Calculations on Sn3Pb2S2Se3 (Imm2) with PBEsol yield a heat of formation of -0.49 eV per atom.
Calculations on Na2AgAsTe4 (I-4) with MACE-MPA-0 (machine-learned potential) yield a heat of formation of -0.34 eV per atom.
With r2SCAN, we obtain for RhAg4 (I4/m) a heat of formation of 0.14 eV per atom.
Calculations on Rh4Sn7Pb (P-43m) with r2SCAN yield a heat of formation of -0.36 eV per atom.
Calculations on Ga5AlN6 (P31m) with PET-OMat-S+D3(BJ) (machine-learned potential) yield a heat of formation of -0.77 eV per atom.
With PET-OMat-S (machine-learned potential), we obtain for SrMg3Si2 (Pn-3m) a heat of formation of -0.05 eV per atom.
With PBEsol, we obtain for Sr2PtSe (R-3m) (remark: doubtful: two programs disagree under PBEsol) a heat of formation of -1.24 eV per atom.
With r2SCAN+D3(BJ), we obtain for ThNI (P4/nmm) a heat of formation of -2.19 eV per atom.
With LDA, we obtain for WRe2S5Te (Cm) a heat of formation of -0.57 eV per atom.
With PBEsol, we obtain for Ta4GeSiN2 (P-6m2) a heat of formation of -0.69 eV per atom.
Calculations on NbPtCuAl (F-43m) with PBEsol yield a heat of formation of -0.43 eV per atom.
Calculations on PbGe3Si8 (P3m1) with rev-vdW-DF2 (remark: doubtful: it includes the strain energy of another functional's geometry) yield a heat of formation of 0.13 eV per atom.
With r2SCAN, we obtain for NbWSi2C4 (P3m1) a heat of formation of 0.05 eV per atom.
With revTPSS, we obtain for Li3PO4 (P-43m) a heat of formation of -2.26 eV per atom. In experiments on Li3PO4 (Pmn21), the formation enthalpy is -2096 kJ/mol (powder, 298.15 K, evaluated thermochemical data).
With PET-OMAD-S (machine-learned potential), we obtain for Sc2CdSi2 (P4/mbm) a heat of formation of -0.69 eV per atom.
With LDA, we obtain for Y3Ir2CuAl3 (P-62m) (remark: doubtful: it includes the strain energy of another functional's geometry) a heat of formation of -0.75 eV per atom.
With optB88-vdW, we obtain for TaTi3Si4 (Pm) a heat of formation of -0.61 eV per atom.
With PBEsol, we obtain for Zr4C5 (I4/m) a heat of formation of -0.02 eV per atom.
Calculations on ZnGa2S4 (C2/m) with r2SCAN+rVV10 yield a heat of formation of -0.88 eV per atom.
With r2SCAN+D3(BJ), we obtain for Lu2PbI2 (R-3m) a heat of formation of -1.25 eV per atom.
With PET-MAD-S 1.6 (machine-learned potential), we obtain for Ba2MgCd3Ge4 (C222) a heat of formation of -0.47 eV per atom.
With HSE06, we obtain for Pb4Sn2S3Se3 (C2/m) a heat of formation of -0.51 eV per atom.
Calculations on Ti2VB2 (P4/mbm) with PBEsol yield a heat of formation of -0.68 eV per atom.
With PBEsol+D3(BJ), we obtain for Cd4SnSiO8 (I-4) (remark: doubtful: it includes the strain energy of another functional's geometry) a heat of formation of -1.51 eV per atom.
With r2SCAN, we obtain for MgRuSi2O6 (C2/m) a heat of formation of -2.14 eV per atom.
With PET-MAD-S 1.6 (machine-learned potential), we obtain for Ga3In2N4Sb (Imm2) a heat of formation of -0.23 eV per atom.
With HSE06, we obtain for ordered Mg0.5Hg0.5S (R-3m) a heat of formation of -0.83 eV per atom.
With rev-vdW-DF2, we obtain for BaCaC4N4S4 (C2) (remark: doubtful: it includes the strain energy of another functional's geometry) a heat of formation of -0.53 eV per atom.
With LDA, we obtain for CsRbSn2O3 (C2) (remark: doubtful: it includes the strain energy of another functional's geometry) a heat of formation of -1.53 eV per atom.
Calculations on Ag2Sn3 (P-3m1) with r2SCAN yield a heat of formation of 0.17 eV per atom.
Calculations on LiTiPtTl (F-43m) with PBEsol yield a heat of formation of -0.48 eV per atom.
With PBEsol, we obtain for TiNbWAl (I4/mmm) a heat of formation of -0.22 eV per atom.